DFT results

SrScCuTe₃ (space group #63) by SevenNet-l3i5 (machine-learned potential) => lowest ω_opt(Γ) (< 0 if imaginary) 29.39 1/cm
zirconium(IV) silicate (space group #141) by r2SCAN0 => theoretical largest gap near E_F 7.684 eV, theoretical energy gap between occupied and unoccupied states 7.684 eV; vs experimental value: band gap = 7.1 eV (estimate from synchrotron-excited luminescence spectra)
Co₄Cu (space group #187), Ag at the Cu position, 25% Ag by PBEsol+DMFT => highest long-lived on-site d-electron moment in the paramagnetic (PM) phase 0.859 Bohr magnetons, maximum equal-time d-shell moment 1.628 Bohr magnetons
Ti₂PdNiSi₄ (space group #6), Zr at the Ti position (7-fold site), 1 in 8 by hybrid DFT (HSE06) (remark: doubtful: it includes the strain energy of another functional's geometry) => substitution energy -0.38 eV
CaMg2S3 (space group Immm), (010) surface, 8.1 Å film by hybrid DFT (HSE06) => electron affinity (EA) 1.73 eV
rhombohedral lithium metaniobate (space group #161), Re at the Nb position, 1 in 8 by DFT (r2SCAN) => a-axis length 5.126 Å, c-axis lattice parameter 13.84 Å, average nearest-neighbor distance at the 6-coordinate dopant site 1.962 Å, change in average atomic volume -0.731 %
AgGaSO (space group #24) by optPBE-vdW (remark: doubtful: the gap is so narrow that the bands may be inverted) => orientationally averaged effective hole mass (harmonic average) 0.720 m₀
ordered Ta₀.₅Nb₀.₅O₂ (space group #80), neutral O-site vacancy (site 2 of 4), 24-atom cell, from the pure elements by hybrid DFT (HSE06) => defect formation enthalpy ΔH_f 5.79 eV
TiMoAl₄ (space group #119), neutral Mo-site vacancy, 48-atom cell by DFT (r2SCAN) (remark: doubtful: the cells may differ in a second way, such as a distortion that only some of them made, so their differences needn't come from the stated change) => displacement d_max of the most displaced host atom 0.134 Å
NbPt₂ (space group #71), Sb at the Pt position, 1 in 18 by hybrid DFT (HSE06) (remark: doubtful) => substitution energy 1.17 eV
ordered Hf₀.₅Ti₀.₅S₂ (space group #12), sheet, 1 layer by HISS => theoretical E_g^dir 1.659 eV
CN (space group #58), Zn at the C position, 1 in 16 by DFT (LDA) (remark: doubtful) => theoretical largest gap near E_F 1.814 eV
SrTl₂SnCl₆ (space group #146) by DD-RSH-CAM => theoretical largest gap near E_F 5.493 eV, theoretical energy gap between occupied and unoccupied states 5.493 eV
Ti2PtAl3 (space group Cmmm) by PET-OMAD-S (machine-learned potential) => Voigt–Reuss–Hill shear modulus 76.06 GPa, aggregate Young's modulus Y (VRH) 192.0 GPa, Poisson's ratio (Voigt–Reuss–Hill average) 0.262, longitudinal wave velocity of the polycrystalline aggregate 5.886 km/s, polycrystalline transverse sound velocity 3.343 km/s, θ_D^el 447.5 K
La2Ir2Pt2P3 (space group I-4m2), (100) surface, 4.1 Å film by DFT (PBEsol) => electronic density of states near the Fermi level (within about 0.2 eV) 0.606 states/eV per atom
CdZnSSe (space group P3m1), neutral Se vacancy (site 1 of 4), 48-atom cell, from the pure elements by hybrid DFT (HSE06) => defect formation enthalpy ΔH_f 2.42 eV
In₂BiS₄ (space group #74) by DFT (LDA) (remark: doubtful: it includes the strain energy of another functional's geometry) => E_form -0.56 eV atom⁻¹
HfNb₆AlC₄ (space group #187) by hybrid DFT (HSE06) => electronic density of states near the Fermi level (within about 0.4 eV) 0.347 states/eV per atom
BaZnTiSe₄ (space group #125) by PET-OMat-S (machine-learned potential) => Voigt–Reuss–Hill shear modulus 13.35 GPa, aggregate Young's modulus Y (VRH) 33.84 GPa, elastic modulus C11 41.54 GPa, elastic modulus C12 13.79 GPa, elastic modulus C13 12.39 GPa, elastic modulus C33 60.69 GPa
Hf₃AlN₂ (space group #194), neutral Hf-on-Al antisite defect, 48-atom cell by DFT (PBEsol) => electronic density of states near the Fermi level (within about 0.4 eV) 0.354 states/eV per atom
MgPb₃SnS₅ (space group #160), (112̄0) slab, 4.0 Å film by SCAN (remark: doubtful: it includes the strain energy of another functional's geometry) => surface energy σ 0.20 J m⁻²
Hf₂GeSb (space group #194) by TM => electronic density of states near the Fermi level (within about 0.4 eV) 0.464 states/eV per atom
ordered MoSe₀.₅S₁.₅ (space group #6), sheet, 1 layer by r2SCAN+rVV10 (remark: doubtful) => E_vac − E_VBM 6.18 eV
BaLaAlS₄ (space group #11) by RS-DDH => theoretical largest gap near E_F 3.057 eV, theoretical energy gap between occupied and unoccupied states 3.057 eV
Ti₁₅RhAl₈C₈ (space group #156) by DFT (PBEsol) => electronic density of states near the Fermi level (within about 0.4 eV) 0.468 states/eV per atom
Ca2Pd6Sb3 (space group P-62m), (10-10) surface, 6.6 Å film by DFT (PBEsol) => electronic density of states near the Fermi level (within about 0.2 eV) 0.678 states/eV per atom
Zr₆B₂CS₃ (space group #2) by HSE12s => electronic density of states near the Fermi level (within about 0.4 eV) 0.267 states/eV per atom
Cd4ZnS4Te (space group R3m), Au substituting for Cd (site 4 of 4), 1 in 16 by HSEsol => theoretical largest gap near E_F 0.933 eV, theoretical energy gap between occupied and unoccupied states 0.000 eV
Co₃PdNi₂ (space group #156), (112̄0) slab, 6.3 Å film by SOGGA => work function 4.51 eV
LaPd4Al2 (space group I4/mmm) by DFT (PBEsol) => B_0 137 GPa
Zr₃Nb₂Ge₃ (space group #193) by r2SCAN+SOC => electronic density of states near the Fermi level (within about 0.4 eV) 0.548 states/eV per atom
ScTiGe₄ (space group #38) by MACE-MPA-0 (machine-learned potential) (remark: without LO-TO splitting) => maximum zone-center phonon frequency (no LO-TO splitting) 262 1/cm